First-principles data

At the r2SCAN+rVV10 level, Cd2Hg2ZnTe5 (R3m) shows a volume of 33 Å³ per atom.
According to HSE06, CdAs₂ (I4₁22, No. 98) (-1.5% equibiaxial strain in (110)) has a volume of 25 Å³ per atom.
According to r2SCAN, Nb₂CSi (Imm2, No. 44) has a volume of 13 Å³ per atom.
At the r2SCAN level, TaCr2 (I41/amd) shows a volume of 14 Å³ per atom. Experiment gives TaCr2 (P63/mmc) a volume of 14.11 Å³/atom (diffraction).
At the PBEsol level, NbAgCo3Ni (R3m) shows a volume of 12 Å³ per atom.
At the PBEsol level, Sr₂SnO₂Se₂ (C2/m, No. 12) shows a volume of 21 Å³ per atom.
At the PBEsol level, Cu₇Al (P-6m2, No. 187) shows a volume of 12 Å³ per atom.
At the r2SCAN level, HfNb2Ru3 (P4/mmm) shows a volume of 16 Å³ per atom.